When Ti4ON4 (I4/m) is calculated with r2SCAN, from the optical spectrum, the Drude plasma frequency is 4.42 eV.
We ran r2SCAN+U on the (310) facet of spinel MnIn<sub>2</sub>O<sub>4</sub> (remark: may be polar) and found that its surface energy is 1.38 J/m^2.
In the lab, SnO2 (P42/mnm) shows a thermal conductivity of 30.4 W/(m K) (328 K). When tin dioxide (SnO<sub>2</sub>) (C2/m, No. 12) (temperature: 300) is calculated with Boltzmann equation in PET-MAD, on a structure that the potential relaxed and DFT didn't, the direction-averaged lattice thermal conductivity at room temperature from the phonon BTE with a machine-learning interatomic potential is 25.33 W m-1 K-1, the κ<sub>L</sub> along the highest-κ<sub>L</sub> direction (BTE, MLIP, 300 K) is 42.95 W m-1 K-1, the κ<sub>L</sub> along the lowest-κ direction at room temperature (MLIP, BTE) is 15.20 W m-1 K-1, the ratio of maximum to minimum directional lattice thermal conductivity at room temperature from the Boltzmann transport equation with a machine learning interatomic potential is 2.83, the orientation-averaged phonon thermal conductivity at room temperature excluding phonon-isotope scattering (BTE with MLIP force constants) is 26.58 W m-1 K-1 and the avg. phonon linewidth/frequency (300 K, BTE, ML potential) is 0.73 %.
We ran r2SCANh on CdP2 (Pna21) and found that its net magnetization is 0.00 μB per atom.
We ran r2SCAN on Ta<sub>2</sub>WRu (Fm-3m, No. 225) and found that its E<sub>form</sub> is -0.32 eV/atom.
When the (001) facet of Os<sub>2</sub>TiAl (P4/mmm, No. 123) is calculated with r2SCAN, the surface energy is 2.87 J/m^2.
As measured, SnTa2O6 (Cc) has a volume of 12.85 Å³/atom (diffraction). When SnTa<sub>2</sub>O<sub>6</sub> (Cm, No. 8) is calculated with r2SCAN, the V/N is 13.9 Å³ per atom.
When the (110) facet of RbTlZnSiTe<sub>4</sub> (C2/c, No. 15) is calculated with r2SCAN, the surface energy is 0.15 J/m^2.
We ran r2SCAN on PbSb<sub>4</sub>Te<sub>4</sub> (P-3m1, No. 164) and found that its E<sub>form</sub> is -0.17 eV/atom.
When KAl<sub>3</sub>SnP<sub>4</sub> (P3m1, No. 156) is calculated with r2SCAN+rVV10, the κ<sub>L</sub> along the highest-κ direction at room temperature (r2SCAN, BTE) is 15.70 W m-1 K-1.
We ran r2SCAN, for the best-conducting or the mean polarisation on In<sub>5</sub>SnO<sub>6</sub>(OH)<sub>6</sub> (P1, No. 1) and found that its ħω at interband Im ε = 1 (best-conducting or mean polarization) is 4.89 eV and its E<sub>pl</sub> of the lowest plasmon mode (best-conducting or average polarization) is 1.60 eV.
We ran r2SCAN+rVV10 on MnSb<sub>2</sub>S<sub>4</sub> (R-3m, No. 166) and found that its lowest optical phonon frequency is 40 1/cm.